{"formula": "BiVTe4", "sg": "#65", "case": "under an applied pressure of 0.5 GPa", "xc": "SevenNet-l3i5 (machine-learned potential)", "mean atomic volume [Å^3/atom]": 33.8}
{"formula": "ZrGe2SiO8", "sg": "#71", "xc": "LDA", "calculated density [g/cm³]": 5.652, "mean nearest-neighbour (NN) spacing [Å]": 1.850, "unit-cell edge length a [Å]": 6.207, "b-axis lattice constant [Å]": 6.368, "c-axis length [Å]": 11.67}
{"formula": "ordered W0.25Mo0.75", "sg": "#166", "case": "under uniaxial strain of -2.4% in the [1-100] direction", "xc": "PBE", "average Poisson strain [%]": 0.767}
{"formula": "ordered PbS0.5Se0.5", "sg": "#38", "experiment": "PbS0.5Se0.5 (alloy, Fm-3m): band gap 0.33 eV (300 K)", "xc": "rVV10", "calculated band gap Eg [eV]": 0.70}
{"formula": "PbCaHf2O6", "sg": "#123", "xc": "PBEsol", "remark": "without LO-TO splitting", "highest optical phonon frequency at Γ [cm-1]": 855}
{"formula": "AuCuSn8", "sg": "#21", "case": "under uniaxial strain of +1% in the [010] direction", "xc": "PBE", "remark": "doubtful: the k-mesh, or the interpolation on it, may be too coarse", "mean atomic volume [Å^3/atom]": 25.5}
{"formula": "RuPt2NiSi2", "sg": "R-3m", "case": "on the lattice of CoPt2NiSi2", "xc": "PBE", "mean density of states in a window of roughly ±0.2 eV centred on EF [states/eV per atom]": 0.901}
{"formula": "Sc2GaAl3N6", "sg": "#8", "xc": "PBE", "Sc-site bond length averaged over the 4 nearest neighbours [Å]": 2.083}
{"formula": "Ti2NBr", "sg": "Pmm2", "xc": "PBE", "first-shell Br bond distance (max.) [Å]": 3.418}
{"formula": "CoZnO2", "sg": "#156", "case": "-1.2% equibiaxial strain in (0001)", "xc": "PBEsol", "highest spin moment of any atom [Bohr magnetons]": 2.499, "E(ε) − E(0) [meV per atom]": 2.063, "half-trace of the in-plane stress tensor (compression negative) [GPa]": -2.117}
{"formula": "RhMg", "sg": "Pm-3m", "case": "on the lattice of RhAl", "xc": "PBEsol", "remark": "doubtful", "mean carrier speed at the Fermi energy [10⁵ m/s]": 6.534}
{"formula": "CdHgZn2Se4", "sg": "P3m1", "case": "+3% biaxial strain in the (0001) plane", "xc": "PBE0", "calculated Eg^dir [eV]": 1.534}
{"formula": "NaLiSO", "sg": "#156", "case": "under an applied pressure of 5 GPa", "xc": "PBE", "mean atomic volume [Å^3/atom]": 14.9}
{"formula": "SnSSe", "case": "sheet", "xc": "PBEsol", "remark": "without LO-TO splitting", "highest optical phonon frequency at Γ [cm-1]": 340}
{"formula": "HfZr3CN3", "sg": "Amm2", "xc": "AM05", "mean density of states in a window of roughly ±0.2 eV centred on EF [states/eV per atom]": 0.260}
{"formula": "NbP", "sg": "I41md", "case": "at 7.5 GPa", "xc": "MACE-MPA-0 (machine-learned potential)", "lowest zone-center optical phonon frequency (negative if imaginary) [cm-1]": 152.1}